{"compound": "Ga3GeCN3", "space_group": "Pm", "system": "on the lattice of Ga3SiCN3", "method": "r2SCAN+D3(BJ)-ATM", "theoretical smallest direct gap [eV]": 2.789}
{"compound": "ThSeF2", "space_group": "Pmmn, orthorhombic", "method": "DFT-PBEsol", "remark": "doubtful: two programs disagree under PBEsol", "mean electron effective mass [electron masses]": 2.45}
{"compound": "lead chloride (PbCl4)", "space_group": "I-42m, tetragonal", "method": "DD-r2SCANH", "theoretical smallest direct gap [eV]": 5.248}
{"compound": "Ba3P2O2Se6", "space_group": "P-3m1", "system": "-0.75% biaxial strain in the (0001) plane", "method": "PET-OMat-S (machine-learned potential)", "volume [Å³ per atom]": 28.6}
{"compound": "cubic BAs", "space_group": "F-43m", "system": "-3% uniaxial strain along [001]", "experiment": "unstrained BAs (zinc blende, F-43m): smallest direct gap 4.12 eV (300 K, spectroscopic ellipsometry)", "method": "hybrid DFT (HSE06)", "theoretical smallest direct gap [eV]": 3.742, "energy relative to the unstrained cell [meV/atom]": 10.24, "uniaxial stress, positive in tension [GPa]": -7.948}
{"compound": "intermetallic Mo2IrNi", "space_group": "I4/mmm, tetragonal", "method": "PET-OMat-S (machine-learned potential)", "lowest optical phonon at the zone centre (negative if imaginary) [cm⁻¹]": 138.5}
{"compound": "chalcopyrite MgGeAs2", "method": "PET-OMAD-S (machine-learned potential)", "shear modulus (Hill average) [GPa]": 24.57, "Young's modulus (Hill average) [GPa]": 64.15, "elastic constant C11 [GPa]": 82.32, "elastic constant C12 [GPa]": 45.52, "elastic constant C13 [GPa]": 43.42, "elastic constant C33 [GPa]": 68.18}
{"compound": "SrCaNBr", "space_group": "P63mc", "system": "on the lattice of SrCaNI", "method": "DFT (r2SCAN)", "mean distance to the nearest neighbour [Å]": 2.763, "mean distance from the Br site to its 6 nearest neighbours [Å]": 3.334}
{"compound": "BaSrCa2Sb2O", "space_group": "I4mm", "system": "-3.6% biaxial strain in the (001) plane", "method": "DFT (r2SCAN)", "lowest optical phonon at the zone centre (negative if imaginary) [cm⁻¹]": 64.71}
{"compound": "In4GaP5", "space_group": "I-4", "method": "hybrid DFT (HSE06)", "formation energy [eV per atom]": -0.35}
{"compound": "AgBS2", "space_group": "I-42d, tetragonal", "method": "DFT-PBEsol", "formation energy [eV per atom]": -0.30}
{"compound": "magnesium fluoride (MgF2)", "space_group": "Fd-3m, cubic", "experiment": "MgF2 (P42/mnm): static permittivity 5.1 (ceramic, hot-pressed)", "method": "DFT (r2SCAN)", "static dielectric constant": 2.4}
{"compound": "Zr2S4Br3Cl", "space_group": "P1", "method": "HSE06+D3(BJ)", "theoretical band gap [eV]": 2.26}
{"compound": "CoAg7", "space_group": "Fmmm", "method": "BEEF-vdW", "net magnetic moment [μB per atom]": 0.00}
{"compound": "Mg2Hg4Te3Se3", "space_group": "P1", "method": "DFT-PBEsol", "transverse speed of sound in a polycrystal [km/s]": 1.407, "elastic Debye temperature [K]": 150.3}
{"compound": "barium strontium tungsten oxide (BaSrW2O8)", "space_group": "I-4, tetragonal", "method": "hybrid DFT (HSE06)", "volume [Å³ per atom]": 15.9}
{"compound": "Ba2Bi2O2S3", "space_group": "C2/m, monoclinic", "method": "optB88-vdW", "theoretical smallest direct gap [eV]": 1.741}
{"compound": "CaO2", "space_group": "C2/c", "system": "+1% uniaxial strain along [010]", "experiment": "unstrained CaO2 (tetragonal, I4/mmm): refractive index 1.895 (at 589 nm)", "method": "r2SCAN+D4", "lowest optical phonon at the zone centre (negative if imaginary) [cm⁻¹]": 172.2, "mean electronic relative permittivity": 3.208, "long-wavelength refractive index (mean over directions)": 1.791}
{"compound": "HfZrTi2Ta4Ge4", "space_group": "Amm2, orthorhombic", "system": "at a pressure of 8 GPa", "method": "optB86b-vdW", "density of states within about 0.4 eV of the Fermi level [states/eV per atom]": 0.545}
{"compound": "Hf2NbC2N", "space_group": "I4mm, tetragonal", "method": "EV93", "density of states within about 0.2 eV of the Fermi level [states/eV per atom]": 0.279, "Drude plasma energy (mean over directions) [eV]": 5.834, "Drude plasma energy (in the basal plane) [eV]": 6.554, "Drude plasma energy (along c) [eV]": 4.025, "resistivity times mean free path, ρλ (mean over directions) [10⁻¹⁶ Ω m²]": 10.85, "resistivity times mean free path, ρλ (in the basal plane) [10⁻¹⁶ Ω m²]": 8.959}
{"compound": "RhAsSe", "space_group": "P2_13, cubic", "system": "at a pressure of 5 GPa", "method": "DFT (r2SCAN)", "remark": "without LO-TO splitting", "highest zone-center phonon frequency [cm⁻¹]": 289}
{"compound": "strontium oxide (SrO4)", "space_group": "P2/m, monoclinic", "method": "TM", "volume [Å³ per atom]": 14.5}
{"compound": "ScGeTe", "space_group": "P4/nmm, tetragonal", "method": "optB88-vdW", "volume [Å³ per atom]": 23.0}
{"compound": "scandium selenide (Sc2Se3)", "space_group": "R-3, rhombohedral", "experiment": "Sc2Se3 (Fddd): band gap 2.13 eV", "method": "hybrid DFT (HSE06)", "theoretical smallest direct gap [eV]": 2.088}
{"compound": "intermetallic MgYZn2Al", "space_group": "I-4m2, tetragonal", "method": "PET-OMat-S (machine-learned potential)", "elastic constant C44 [GPa]": 40.61, "Poisson's ratio (Hill average)": 0.368, "longitudinal speed of sound in a polycrystal [km/s]": 4.436, "transverse speed of sound in a polycrystal [km/s]": 2.029, "elastic Debye temperature [K]": 251.4}
{"compound": "magnesium hafnium oxide (MgHfO3)", "space_group": "C2/m, monoclinic", "method": "r2SCAN+D3(BJ)", "static dielectric constant": 15.3}
{"compound": "titanium osmium telluride (TiOsTe)", "space_group": "F-43m, cubic", "method": "DFT-PBEsol", "bulk modulus [GPa]": 175}
{"compound": "cadmium gadolinium platinum germanide (CdGdPtGe2)", "space_group": "I-4m2, tetragonal", "method": "DFT (r2SCAN)", "remark": "without LO-TO splitting", "highest zone-center phonon frequency [cm⁻¹]": 274}
{"compound": "ordered KSe0.5S0.5", "space_group": "P6_3mc, hexagonal", "system": "+4.5% (0001) biaxial strain", "method": "DFT (r2SCAN)", "theoretical smallest direct gap [eV]": 1.667}
{"compound": "cesium barium fluoride (CsBaF3)", "space_group": "R3c, rhombohedral", "method": "DFT (r2SCAN)", "lowest optical phonon at the zone centre (negative if imaginary) [cm⁻¹]": 50.00, "mean electronic relative permittivity": 2.167, "long-wavelength refractive index (mean over directions)": 1.472, "birefringence (extraordinary less ordinary index)": -0.008}
{"compound": "yttrium gallium aluminum nitride (Y2Ga2AlN5)", "space_group": "R-3m, rhombohedral", "system": "lattice parameters set to Y2Sc2AlN5 values", "method": "hybrid DFT (HSE06)", "lowest optical phonon at the zone centre (negative if imaginary) [cm⁻¹]": -234.2}
{"compound": "YCs2BiSeS3", "space_group": "Pm, monoclinic", "method": "DFT-PBEsol", "volume [Å³ per atom]": 29.7}